Si [Fd-3m], in biaxial tension in (100), equal strains in the plane, free along its normal by HSE06 on r2SCAN geometries (remark: on a coarse k-mesh that may miss the band edges) -> Eg at σ_max(r2SCAN) 0.00 eV
monoclinic HfO₂ with a (211) twin boundary by hybrid DFT (HSE06) (remark: from thin grains and few k-points, so it can be tenths of an eV off; the two grains' band edges are offset, which narrows the gap; may depend on the cell's size) -> calculated electronic band gap 5.58 eV, E_HOMO − E_VBM,bulk 0.16 eV, lowest unoccupied level relative to the bulk conduction band minimum 0.11 eV
GaAs [F-43m], ordered alloy with P on 1 of 8 As sites, neutral Ga8As7P cell of symmetry F-43m, in tension along [111], other stresses relaxed by HSE06 on r2SCAN geometries (remark: on a coarse k-mesh that may miss the band edges) -> band gap at the r2SCAN peak stress (highest occupied to lowest unoccupied level, zero if the solute adds carriers) 0.23 eV
lithium niobate [R3c], structure type LiNbO₃, shear plane (0001), shear direction [11̄00], other σij = 0 by DFT (r2SCAN) (remark: on a k-mesh that may miss the band edges) -> calculated band-gap energy under 0% shear deformation 4.00 eV, calculated band-gap energy under 1.4% shear deformation 3.99 eV, calculated band-gap energy under 3.5% shear deformation 3.92 eV, calculated band-gap energy under 7% shear deformation 3.87 eV, calculated band-gap energy under 10.5% shear deformation 3.84 eV, calculated band-gap energy under 12.2% shear deformation 3.81 eV
aluminum nitride [P6₃mc], ordered alloy formed by replacing 1 out of every 4 Al atoms with B, wurtzite, charge-neutral Al₃BN₄ supercell, space group P3m1, B occupying entire (0001) planes, uniaxial tension along [0001], other stress components relaxed by HSE06 on r2SCAN geometries (remark: on a coarse k-mesh that may miss the band edges) -> band gap at the r2SCAN peak stress (highest occupied to lowest unoccupied level, zero if the solute adds carriers) 3.50 eV
calcium fluoride [Fm3̄m], fluorite, sheared on the (001) plane in the [100] direction, all other stresses relaxed to zero by HSE06 on r2SCAN geometries (remark: past the first instability in r2SCAN; on a coarse k-mesh that may miss the band edges) -> Eg at σ_max(r2SCAN) 8.45 eV
germanium [Fd3̄m], under uniaxial tension along [110], all other stress components relaxed by HSE06 on r2SCAN geometries (remark: on a coarse k-mesh that may miss the band edges) -> Eg at σ_max(r2SCAN) 0.00 eV
Σ99 (771)[1-10] symmetric tilt grain boundary in diamond-cubic C by hybrid DFT (HSE06) (remark: from thin grains and few k-points, so it can be tenths of an eV off; a lower structure may exist) -> calculated electronic band gap 4.60 eV, E_HOMO − E_VBM,bulk 0.00 eV, lowest unoccupied level relative to the bulk conduction band minimum -0.75 eV
free-standing monolayer 2H-MoSe2 by G0W0@r2SCAN -> calculated electronic band gap 2.18 eV
niobium arsenide [I4₁md], unsupported (112) film with a thickness of 0.45 nm, made, Nb-terminated upper face, dissimilar lower face, 4 atomic layers by DFT (r2SCAN) -> calculated band gap energy Eg 0.18 eV; vs expt.: undoped NbAs (I41md): band gap 0 eV (metallic, no gap)
free-standing monolayer SnSe (puckered) by r2SCAN+rVV10 + SOC -> calculated electronic band gap 1.30 eV
gallium nitride [P6₃mc], wurtzite-type, compressed along [21̄1̄0] with transverse and shear stresses relaxed to zero by DFT (r2SCAN) (remark: on a k-mesh that may miss the band edges; past the first instability in r2SCAN) -> calculated energy gap Eg when compressively strained by 16% 0.88 eV, calculated energy gap Eg when compressively strained by 18% 0.50 eV, calculated energy gap Eg when compressively strained by 20% 0.09 eV, calculated energy gap Eg when compressively strained by 22% 0.00 eV, calculated energy gap Eg when compressively strained by 24% 0.00 eV, calculated energy gap Eg when compressively strained by 26% 0.00 eV
indium phosphide [F4̄3m], compressive loading in the [110] direction, uniaxial stress state by DFT (r2SCAN) (remark: on a k-mesh that may miss the band edges) -> calculated energy gap Eg when compressively strained by 10% 0.31 eV, calculated energy gap Eg when compressively strained by 12% 0.00 eV
lithium tantalate [R3c], structure type LiNbO₃, shear plane (0001), shear direction [1̄100], other σij = 0 by DFT (r2SCAN) (remark: on a k-mesh that may miss the band edges; past the first instability in r2SCAN) -> calculated band-gap energy under 17.5% shear deformation 4.60 eV, calculated band-gap energy under 18.4% shear deformation 4.60 eV, calculated band-gap energy under 19.2% shear deformation 4.60 eV, calculated band-gap energy under 21% shear deformation 4.59 eV, calculated band-gap energy under 24.5% shear deformation 4.58 eV
Al2O3 [R-3c], corundum-type structure, in tension along [2-1-13], other stresses relaxed by HSE06 on r2SCAN geometries (remark: on a coarse k-mesh that may miss the band edges) -> Eg at σ_max(r2SCAN) 6.94 eV
iridium [Fm3̄m], freestanding NW (wire axis ∥ [111], D = 0.44 nm), 7 atoms per period by RPBE on rescaled r2SCAN geometries -> calculated band gap energy Eg 0.09 eV; vs expt.: undoped Ir (fcc, Fm-3m): band gap 0 eV (a metal, no gap)
magnesium oxide [Fm3̄m], brittle cleavage parallel to the (311) crystallographic plane, complementary O- and Mg-terminated surfaces, initial interplanar distance 0.63 Å at the cleavage plane by DFT (r2SCAN) (remark: on a k-mesh that may miss the band edges) -> calculated Eg (rigid opening δ = 1.4 Å) 0.76 eV, calculated Eg (rigid opening δ = 1.9 Å) 0.00 eV, calculated Eg (rigid opening δ = 2.6 Å) 0.03 eV, calculated Eg (rigid opening δ = 3.6 Å) 0.00 eV
PtAl [P2₁3], freestanding NW (wire axis ∥ [111], D = 0.42 nm), 8 atoms/cell, cell formula Al₄Pt₄ by RPBE on rescaled r2SCAN geometries (remark: partly reconstructed from the ideal cut) -> calculated band gap energy Eg 0.42 eV; vs expt.: undoped PtAl (cubic chiral B20 (FeSi type), P213): band gap 0 eV (metallic, no gap)
free-standing monolayer MoSSe (Janus 2H) by hybrid DFT (HSE06) -> calculated electronic band gap 2.10 eV
the (411) twin boundary in rutile TiO2 by hybrid DFT (HSE06) (remark: from thin grains and few k-points, so it can be tenths of an eV off; the two grains' band edges are offset, which narrows the gap; may depend on the cell's size; a lower structure may exist; the boundary is a wide layer) -> calculated electronic band gap 3.66 eV, E_HOMO − E_VBM,bulk -0.26 eV, lowest unoccupied level relative to the bulk conduction band minimum 0.10 eV
lead sulfide [Fm3̄m], brittle cleavage parallel to the (100) crystallographic plane, both surfaces Pb–S terminated, initial interplanar distance 2.99 Å at the cleavage plane by DFT (r2SCAN) (remark: on a k-mesh that may miss the band edges) -> calculated Eg (rigid opening δ = 1.4 Å) 1.12 eV, calculated Eg (rigid opening δ = 1.9 Å) 1.17 eV, calculated Eg (rigid opening δ = 2.6 Å) 1.26 eV, calculated Eg (rigid opening δ = 3.6 Å) 1.25 eV
GaSb [F-43m], cleavage on the (110) plane, cut between atomic planes 2.17 Å apart, with Ga and Sb outermost on both sides by DFT (r2SCAN) (remark: on a k-mesh that may miss the band edges) -> calculated Eg (rigid opening δ = 1.05 Å) 0.12 eV, calculated Eg (rigid opening δ = 1.4 Å) 0.09 eV, calculated Eg (rigid opening δ = 1.9 Å) 0.00 eV, calculated Eg (rigid opening δ = 2.6 Å) 0.00 eV, calculated Eg (rigid opening δ = 3.6 Å) 0.00 eV
titanium monosilicide [Pnma], freestanding NW (wire axis ∥ [100], D = 0.42 nm), 6 atoms/cell, cell formula Ti₃Si₃ by PBEsol on rescaled r2SCAN geometries (remark: partly reconstructed from the ideal cut) -> calculated band gap energy Eg 0.20 eV
silicon carbide [F4̄3m], under uniaxial tension along [110], all other stress components relaxed by HSE06 on r2SCAN geometries (remark: on a coarse k-mesh that may miss the band edges) -> Eg at σ_max(r2SCAN) 0.00 eV